DFT results

Crystal	Space group	System	Functional	Remark	Formation enthalpy [eV/atom]	experiment
intermetallic Pt₂In₃	P-3m1	-	r²SCAN	-	-0.60	-
K₂Li₂TeS	Imma	-	GGA-PBEsol	-	-1.14	-
ZrScN2	Pmmn	2 + 2 superlattice	GGA-PBEsol	-	-2.05	-
Al3GaP4	P-43m	-	GGA-PBEsol	-	-0.53	-
BAlN₂	P-4m2	-	LDA	doubtful: it includes the strain energy of another functional's geometry	-1.37	-
Ta2MoN3	P-6	-	rVV10	-	-0.84	-
B3As2Sb	I-4m2	-	GGA-PBEsol	-	0.16	-
TaP	P63/mmc	-	GGA-PBEsol	-	-0.95	-
intermetallic Ba₇Sr	Fm-3m	-	r²SCAN	-	0.03	-
titanium palladium silicide TiPdSi	P4/nmm	-	GGA-PBEsol	-	-0.42	-
tantalum niobium carbide Ta₃NbC₄	P4/mmm	-	PET-OMat-S (machine-learned potential)	-	-0.61	-
intermetallic TiAg	P-3m1	-	PET-OMAD-S (machine-learned potential)	-	0.02	TiAg (P4/nmm): formation enthalpy = -3.199 kJ/mol (powder, direct synthesis calorimetry)
LiAsCl₆	R-3	-	PET-MAD-S 1.6+D3(BJ) (machine-learned potential)	-	-0.97	-
half-Heusler ZrNiGe	F-43m	-	PET-OMat-S (machine-learned potential)	-	-0.77	-
B2 TiRu	-	-	GGA-PBE	-	-0.76	formation enthalpy = -154 kJ/mol (by calorimetry)
wurtzite indium(III) nitride	-	-	SevenNet-0 (machine-learned potential)	-	0.04	formation enthalpy = -4.8 kcal/mol (298 K)